Simulation summary

Q: What does GLLB-SC give for B2GaN2P [P3m1, trigonal]?
A: The calculated VBM–CBM gap is 1.08 eV.

Task: estimate the GW (G0W0@PBE) result for wurtzite copper(I) chloride (uniaxial [1-100] strain of +2%).
Answer: calculated VBM–CBM gap 1.49 eV
Experimentally, unstrained CuCl (F-43m) has a band gap of 3.4 eV (4 K).

Q: What does PBEsol give for neodymium tantalate [P2/c, monoclinic]?
A: The calculated VBM–CBM gap is 0.36 eV.

Task: estimate the PBE result for Mn3Ir2Al3 [P-6m2] (-1% uniaxial strain along [0001]).
Answer: calculated VBM–CBM gap 0.00 eV

Task: estimate the PBEsol result for ordered HgS0.625Se0.375 [P3m1, trigonal].
Answer: calculated VBM–CBM gap 0.00 eV

Task: estimate the PBE result for Ba3S6Sc2 [I4/mmm, tetragonal].
Answer: calculated VBM–CBM gap 1.16 eV

Q: What does PW91 give for CrFeB4 [P-6m2] (-2% uniaxial strain along [1-100])?
A: The calculated VBM–CBM gap is 0.00 eV.

Q: What does HSE06 give for HfO8SnZr2 [I-42m, tetragonal]?
A: The calculated VBM–CBM gap is 5.27 eV.

Task: estimate the PBE result for PbSnSb2 [R3m] (on the lattice of PbSnBi2).
Answer: calculated VBM–CBM gap 0.00 eV

Task: estimate the optB86b-vdW result for ReTe4V [P-6m2, hexagonal] (at 0.5 GPa).
Answer: calculated VBM–CBM gap 0.00 eV

Q: What does PBEsol give for Hg6SeTe5 [P-3m1]?
A: The calculated VBM–CBM gap is 0.00 eV.

Q: What does r2SCAN give for HfO6Pb2Sn [P4mm, tetragonal] (P4mm configuration, 67% heteroatomic pairs)?
A: The calculated VBM–CBM gap is 2.91 eV.